First-principles data

PBE run on beryllium lead arsenide BePbAs₂ in R3m, same cell size and shape as BeSnAs₂ finished: density of states at the Fermi level = 0.104 states/eV per atom
PBE run on ordered In₀.₇₅Ga₀.₂₅P in P4̄3m, same cell size and shape as In₃GaAs₄ finished: mean distance to the nearest neighbour = 2.581 Å, mean distance from the P site to its 4 nearest neighbours = 2.634 Å
MACE-MPA-0 (machine-learned potential) run on Zn₃S₂Se in Cm finished: formation energy = -0.77 eV/atom
r2SCAN+D3(BJ) run on AsGaSe₂Te in R3m finished: formation energy = -0.19 eV/atom
PBEsol run on HgHfNSb in P3m1 finished: mean Fermi velocity = 2.330 10⁵ m/s
r2SCAN run on LiMnVF6 in P42nm, -2.25% biaxial strain in the (110) plane finished: volume = 11.1 Å³/atom [experiment: unstrained LiMnVF6 (P42nm): volume 11.72 Å³/atom (293 K, diffraction)]
LDA run on SnSiO4 in Cmmm (remark: without LO-TO splitting) finished: highest zone-center phonon = 843 cm-1
HSE06@PBE run on anatase-type SnO₂, at 9 gigapascals finished: computed smallest direct gap = 4.341 eV [experiment: SnO2 (rutile, P42/mnm) at ambient pressure: band gap 3.7 eV]
LDA run on WC-type MoP, (0001) plane strained biaxially by -1.6% finished: lowest optical phonon at the zone centre (negative if imaginary) = 427.7 cm⁻¹
WC run on In₂GaP₂As in Imm2, (001) plane strained biaxially by +1.5% finished: volume = 24.8 Å³/atom
PBE run on ordered Mg₀.₅Cd₀.₅Te in R3m, (0001) plane strained biaxially by +0.75% finished: electron effective mass = 0.11 m_e
PBE run on intermetallic NaGa₄ in I4/mmm, (001) plane strained biaxially by -2.4% finished: lowest optical phonon at the zone centre (negative if imaginary) = 40.78 cm⁻¹
PBE run on ordered GaAs₀.₂₅Sb₀.₇₅ in Pmm2 finished: volume = 28.4 Å³/atom
r2SCAN run on CuCdInO3 in P3m1, at 10 GPa finished: lattice constant a = 3.257 Å, lattice constant c = 7.531 Å, density = 8.128 g/cm³, mean distance to the nearest neighbour = 2.173 Å, shortest distance from O to its first shell of neighbours = 2.107 Å, longest distance from O to its first shell of neighbours = 2.440 Å
PBE+D3(BJ) run on Br₂Cl₃F₃ in Cm (remark: doubtful) finished: electron effective mass = 0.99 m_e
CHGNet 0.3.0+D3(BJ) (machine-learned potential) run on antiperovskite Ca3SnO in Pm-3m, +0.75% uniaxial strain along [001] finished: energy relative to the unstrained cell = 0.181 meV/atom, uniaxial stress, positive in tension = 0.315 GPa
PBE+D3(BJ) run on HfGe₂TiO₈ in Pmm2, +1% [010] uniaxial strain finished: energy relative to the unstrained cell = 0.518 meV/atom, uniaxial stress, positive in tension = 1.747 GPa
PET-OMAD-S+D3(BJ) (machine-learned potential) run on CdZnTeSe in R3m, +3.6% shear strain between [1-100] and [0001] finished: energy relative to the unstrained cell = 1.589 meV/atom, shear stress = 0.519 GPa
LDA run on tantalum hafnium molybdenum selenide Ta₂HfMoSe₈ in P3m1 (remark: doubtful: it includes the strain energy of another functional's geometry) finished: formation energy = -0.85 eV/atom
MACE-MPA-0 (machine-learned potential) run on hafnium niobium carbide Hf₃Nb₃C₄ in P3m1, at 16 gigapascals finished: volume = 13.3 Å³/atom
RPBE run on SiO₂ in I4₁/amd, -2.4% [100] uniaxial strain (remark: without LO-TO splitting) finished: highest zone-center phonon = 981 cm-1 [experiment: unstrained SiO2 (rutile (stishovite), P42/mnm): highest zone-centre phonon 967 cm⁻¹ (Raman scattering)]
SevenNet-l3i5 (machine-learned potential) run on YCu4Al8 in I4/mmm, +1% biaxial strain in the (100) plane finished: energy relative to the unstrained cell = 1.520 meV/atom, mean in-plane stress, positive in tension = 1.563 GPa
PET-OMat-S (machine-learned potential) run on ordered TaAs₀.₅P₀.₅ in Imm2 finished: lowest optical phonon at the zone centre (negative if imaginary) = 127.7 cm⁻¹
PBE+U run on NiClI, two-dimensional crystal finished: magnetic moment = 0.67 μB/atom